As measured, Na2S2 (R-3m) has a volume of 26.23 Å³/atom (diffraction).
Q: What does BEEF-vdW give for β-Na2S2 [P63/mmc]?
A: The mean atomic volume is 22.7 A^3/atom.

Measurements on AgSc (Pm-3m) find a formation enthalpy of -52.5 kJ/mol.
Task: estimate the revTPSS result for B2 AgSc [Pm-3m, no. 221].
Answer: enthalpy of formation -0.27 eV atom⁻¹

Experiment gives CeVO4 (I41/amd) a band gap of 1.8 eV (powder, diffuse reflectance).
Task: estimate the PBE0 result for tetragonal cerium vanadate [I41/amd, no. 141].
Answer: calculated electronic band gap 2.95 eV

As measured, ZnF2 (P42/mnm) has a shear modulus of 39.4 GPa, a Poisson's ratio of 0.334 (rutile, 296 K, Hill average from single-crystal elastic constants, ultrasonic pulse), a C11 of 125.5 GPa, a C12 of 91.8 GPa and a C13 of 83 GPa.
Task: estimate the r2SCAN meta-GGA result for rutile ZnF2 [P42/mnm].
Answer: effective isotropic shear modulus μ 36.7 GPa, E_iso 99.6 GPa, isotropic Poisson's ratio 0.358, elastic stiffness constant C11 131 GPa, elastic stiffness constant C12 105 GPa and elastic stiffness constant C13 97.7 GPa

Task: estimate the PBE0 result for nickel orthoborate kotoite.
Answer: enthalpy of formation -1.98 eV atom⁻¹

Experimentally, NiCr2O4 (Fd-3m) has an optical gap of 1.8 eV (spinel, ceramic, 298 K, UV-Vis absorption).
Q: What does B3LYP give for nichromite (nickel chromite)?
A: The calculated lowest direct bandgap is 3.47 eV.

As measured, Ca2MgSi2O7 (P-421m) has a C11 of 175 GPa (295 K, piezoelectric resonance) and a C13 of 66 GPa (295 K, piezoelectric resonance).
Q: What does HSEsol give for Ca2MgSi2O7 [P-421m]?
A: The effective isotropic shear modulus μ is 38.5 GPa, the E_iso is 102 GPa, the isotropic Poisson's ratio is 0.326, the elastic stiffness constant C11 is 157 GPa, the elastic stiffness constant C12 is 94.2 GPa and the elastic stiffness constant C13 is 55.1 GPa.

Task: estimate the LC-ωPBE result for Ba3Dy2P4S16 [Pbcn, no. 60] (at the r2SCAN geometry) (remark: 4f levels left out).
Answer: calculated electronic band gap 8.51 eV